Computed values

compound & space group & system & theory & result & expt. \\
\hline
CsCu2Cl3 & Cmcm & +4.5% biaxial strain in the (001) plane & PBEsol & volume 27.1 Å³/atom & unstrained CsCu2Cl3 (Cmcm): volume = 26.35 Å³/atom (diffraction) \\
La$_{2}$Sb (lanthanum antimonide) & I4/mmm, No. 139 & +1% (001) biaxial strain & PET-OMat-S (machine-learned potential) & volume 33.4 Å³/atom & unstrained La2Sb (I4/mmm): volume = 32.32 Å³/atom (diffraction) \\
2H-SiGe & - & uniaxial [1-100] strain of -1% & PBE & energy relative to the unstrained cell 1.009 meV/atom; uniaxial stress, positive in tension -1.478 GPa & - \\
Na-Mg-Bi compound NaMgBi & P4/nmm, No. 129 & - & r2SCAN & hole mass (harmonic mean over directions) 0.335 m_e; shear modulus (Hill average) 15.66 GPa; Young's modulus (Hill average) 39.21 GPa; elastic constant C11 62.72 GPa; elastic constant C12 4.80 GPa & - \\